Simulation summary

Calculations on CuPt-ordered Ga₂PAs (space group R3m, No. 160) ((0001) in-plane biaxial strain of +2%, no out-of-plane cell relaxation) with GW (G₀W₀@PBE) yield a calculated band gap E_g of 1.47 eV. As measured, unstrained Ga2PAs (alloy, F-43m) has a band gap of 2.0 eV (300 K).
Calculations on tetragonal SnPbS₂ (space group P4mm, No. 99) with HSE06@PBE yield a calculated band gap E_g of 0.74 eV. Measurements on SnPbS2 (Pnma) find an optical gap of 1.05 eV.
Calculations on trigonal GeGaSb₃Te₇ (space group P3m1, No. 156) with WC yield a calculated band gap E_g of 0.00 eV.
Calculations on trigonal TiHf₂O₆ (space group P3̄m1, No. 164) (at 5 GPa) with r2SCAN yield a calculated band gap E_g of 2.28 eV.
Calculations on trigonal ZnMgO₂ (space group P3m1, No. 156) with HSE06@PBE yield a calculated band gap E_g of 3.39 eV. Experimentally, Mg0.5Zn0.5O (alloy) has a band gap of 4.5 eV (film, metastable solid solution).
Calculations on hexagonal cadmium sulfide (space group P6₃mc, No. 186) (with the lattice vectors of CdSe) with r2SCANh yield a calculated band gap E_g of 1.79 eV. In experiments on unstrained CdS (P63mc), the band gap is 2.42 eV.
Calculations on trigonal Sr₂BrI₃ (space group P3m1, No. 156) with LDA yield a calculated band gap E_g of 3.62 eV.
With HSE06@PBE, we obtain for cubic diamond (carbon) (ε_[001] = -1%, uniaxial) a calculated band gap E_g of 4.95 eV. Experiment gives unstrained C (diamond, Fd-3m) a band gap of 5.33 eV.